Computed values

Formula  Symmetry  System  Method  Remark  Result  measured
CHf2N2Zr2  R3m  (0001) in-plane biaxial strain of -0.75%  PBEsol  -  lattice parameter a 3.191 Å; unit cell dimension c 31.89 Å; mass density 10.26 g/cm³; ⟨d_NN⟩ 2.246 Å; distance from nitrogen to the closest atom in its first coordination shell 2.229 Å; longest N–neighbour distance in the first coordination sphere 2.309 Å  -
L12 Ni3Pt  -  -  PBE  -  net spin moment 0.62 Bohr magnetons per atom  saturation moment per atom = 0.415 μB (Cu3Au type, 0 K, ordered state)
CaO4Zn3  Amm2  -  WC  doubtful  m_h* (harmonic average over directions) 0.754 m₀  -
rorisite (CaClF)  P4/nmm  (100) in-plane biaxial strain of +2.4%  PBE  -  softest optical mode frequency at q = 0 (negative if unstable) 111.6 1/cm; one-third of the trace of the high-frequency dielectric tensor 2.973; direction-averaged n(0) 1.724  unstrained CaClF (rorisite, P4/nmm): refractive index = 1.635 (at 589 nm, along c)
anatase (O2Ti)  -  (110) in-plane biaxial strain of -1%  PET-OMat-S (machine-learned potential)  -  softest optical mode frequency at q = 0 (negative if unstable) 100.2 1/cm  -
Ge  -  -  GFN1-xTB (tight binding)  -  Hill-averaged shear modulus G_H 33.27 GPa; Hill-averaged Young's modulus 86.06 GPa; elastic constant C11 104.4 GPa; elastic constant C12 51.96 GPa; elastic constant C44 39.01 GPa; isotropic Poisson ratio (VRH) 0.293  shear modulus = 56.6 GPa (diamond, isotropic polycrystal average), Young's modulus = 130 GPa, C11 = 128.9 GPa (single crystal, 300 K), C12 = 48.3 GPa (single crystal, 298 K), C44 = 66.8 GPa (single crystal, 293 K, high purity), Poisson's ratio = 0.27 (298 K)
WMoSeSTe2  P3m1  -  HSE06  -  calculated minimum vertical band gap 1.308 eV  -
GaAlN2  Cm  -  PBE  -  volume per atom 11.2 Å³/atom  -
ordered Ga0.2Al0.8Sb  I-4  -  PBE  -  conduction-band effective mass 0.06 m₀  -
GeHfO8Si2  Immm  -  r2SCAN  -  conduction-band effective mass 0.40 m₀  -
Ni2W3  P4/mmm  -  SevenNet-0 (machine-learned potential)  -  softest optical mode frequency at q = 0 (negative if unstable) 35.09 1/cm  -
ordered Sn0.2Si0.3Ge0.5  I-4m2  uniaxially strained by -0.8% along [110]  SevenNet-l3i5 (machine-learned potential)  -  strain-induced change in total energy 0.325 meV per atom; σ_uniaxial (tensile > 0) -0.511 GPa  -
MoO6Re  P4/mmm  -  LDA  -  mass density 5.989 g/cm³; ⟨d_NN⟩ 1.857 Å  -
Cs2AgBiBr6  Fm-3m  -2.25% uniaxial strain along [111], other dimensions held  HSE06@PBE  -  calculated band gap 1.97 eV  unstrained Cs2AgBiBr6 (elpasolite (double perovskite), Fm-3m): band gap = 2.19 eV (powder, indirect)
α-cristobalite O2Si  P4_12_12  -  PBE  doubtful: it includes the strain energy of another functional's geometry  formation enthalpy -2.64 eV per atom  formation enthalpy = -909.5 kJ/mol, or -3.142 eV/atom (α-cristobalite, 298 K)
Co2Ir  P-3m1  (0001) in-plane biaxial strain of +1.6%  LDA  -  net spin moment 1.01 Bohr magnetons per atom  -
Ba2O12Ti3Zr2  R-3  -  SevenNet-l3i5+D3(BJ) (machine-learned potential)  without LO-TO splitting  ω_max(Γ) 729 1/cm  -
ordered W0.25Mo0.75Te2  Pm  -  PBE+D3(BJ)  -  calculated band gap 0.00 eV  -
Al2Cu  P4/mmm  -  r2SCAN  -  volume per atom 15.9 Å³/atom  Al2Cu (I4/mcm): volume = 14.96 Å³/atom (diffraction)
BaSrZrSnO6  F-43m  -  PET-OMat-S (machine-learned potential)  -  volume per atom 14.6 Å³/atom  -
LaLi4Rb  P6/mmm  uniaxially strained by -3% along [0001]  LDA  -  softest optical mode frequency at q = 0 (negative if unstable) 41.54 1/cm  -
ordered Sn0.5Ge0.25Si0.25  P3m1  +3% strain along [0001], no Poisson relaxation  GFN1-xTB (tight binding)  -  strain-induced change in total energy 8.007 meV per atom; σ_uniaxial (tensile > 0) 2.990 GPa  -
ordered Sc0.5In0.5N  C2/m  -  HSEsol  doubtful: it includes the strain energy of another functional's geometry  ΔE relative to the Cm configuration -5.155 meV per atom  -
demicheleite-(I) (BiIS)  -  -  PBE+D3(BJ)  -  volume per atom 29.9 Å³/atom  volume = 29.62 Å³/atom (diffraction)